Calculated properties

ordered Ge<sub>0.25</sub>Si<sub>0.75</sub> (Pmn2<sub>1</sub>, No. 31), +3% (010) biaxial strain, out-of-plane dimension fixed
functional: Tersoff (force field)
remark: without LO-TO splitting
highest Γ-point phonon frequency: 487 cm-1
expt.: Ge0.25Si0.75 (diamond-type random alloy, Fd-3m): highest zone-centre phonon = 502 cm⁻¹ (film, 300 K, Raman scattering)

Mg<sub>3</sub>ZrSn<sub>2</sub>O<sub>9</sub> (P-3m1, No. 164)
functional: SevenNet-l3i5 (machine-learned potential)
remark: without LO-TO splitting
highest Γ-point phonon frequency: 890 cm-1

zinc-blende AlP (F-43m)
functional: DFT-PBEsol
remark: without LO-TO splitting
highest Γ-point phonon frequency: 435 cm-1
expt.: zone-centre TO phonon = 54.6 meV (300 K)

Nb<sub>3</sub>Mo (Fm-3m, No. 225)
functional: DFT-PBE
remark: without LO-TO splitting
highest Γ-point phonon frequency: 234 cm-1

Fe<sub>3</sub>CoPdNi<sub>7</sub> (Pmm2, No. 25)
functional: EAM (force field)
remark: without LO-TO splitting
highest Γ-point phonon frequency: 301 cm-1

TiNiSi2 (P4/mmm)
functional: DFT-PBE
remark: without LO-TO splitting
highest Γ-point phonon frequency: 392 cm-1

Ba2F3Cl (R3m), on the lattice of Sr2F3Cl
functional: DFT-PBEsol
remark: without LO-TO splitting
highest Γ-point phonon frequency: 337 cm-1

ordered Sc<sub>0.5</sub>Al<sub>0.5</sub>N (P4/mmm, No. 123), external pressure of 6 GPa
functional: DFT-PBE
remark: without LO-TO splitting
highest Γ-point phonon frequency: 641 cm-1

rutile tin(IV) oxide (P4<sub>2</sub>/mnm, No. 136), ε<sub>biax</sub> = -1% in the (110) plane
functional: DFT (LDA)
remark: without LO-TO splitting
highest Γ-point phonon frequency: 768 cm-1
expt.: unstrained SnO2 (rutile, P42/mnm): highest zone-centre phonon = 776 cm⁻¹ (single crystal, B2g, Raman)

carborundum (P-6m2, No. 187), +1% uniaxial strain parallel to [1-100]
functional: GFN1-xTB (tight binding)
remark: without LO-TO splitting
highest Γ-point phonon frequency: 876 cm-1
expt.: unstrained SiC (3-layer polytype, F-43m): highest zone-centre phonon = 795 cm⁻¹ (Raman)

B2 AlRu (Pm-3m)
functional: DFT-r2SCAN
remark: without LO-TO splitting
highest Γ-point phonon frequency: 325 cm-1

cubic VFeSb
functional: DFT-r2SCAN
remark: without LO-TO splitting
highest Γ-point phonon frequency: 281 cm-1

PbMo5Ge6 (P3m1)
functional: MACE-MPA-0 (machine-learned potential)
remark: without LO-TO splitting
highest Γ-point phonon frequency: 199 cm-1

ordered Sc<sub>0.25</sub>Al<sub>0.75</sub>N (P3m1, No. 156), external pressure of 4 GPa
functional: DFT-PBEsol
remark: without LO-TO splitting
highest Γ-point phonon frequency: 813 cm-1

cubic perovskite lead(II) titanate
functional: DFT-PBE
remark: without LO-TO splitting
highest Γ-point phonon frequency: 460 cm-1
expt.: PbTiO3 (tetragonal perovskite, P4mm): highest zone-centre phonon = 626.8 cm⁻¹ (ceramic, 300 K, unpolarised Raman)

YAgOS (I-4m2)
functional: PET-MAD-S 1.6 (machine-learned potential)
remark: without LO-TO splitting
highest Γ-point phonon frequency: 399 cm-1